Formula  Symmetry  Case  Functional  Result  measured
cubic Ti3Ag  Pm-3n, cubic  under biaxial strain of -1% in the (001) plane  DFT (PBEsol)  average volume per atom 16.0 Å³ per atom  unstrained Ti3Ag (P4/mmm): volume 17.31 Å³/atom (diffraction)
orthorhombic Na2AgBi  Cmcm, orthorhombic  -  HSE06 hybrid DFT  computed smallest valence-to-conduction band gap at the same k-point 1.004 eV; hole eff. mass (directional harmonic avg.) 0.380 mₑ  -
monoclinic Ca2HfZrAs4  P2/m, monoclinic  keeping the Ca2HfZrP4 lattice  HSE06 hybrid DFT  density of states within about 0.2 eV of the Fermi energy 0.095 states/eV per atom  -
trigonal Fe2Zn2Ge  P-3m1, trigonal  -  HSEsol  lowest ω_opt(Γ) (< 0 if imaginary) 25.45 1/cm  -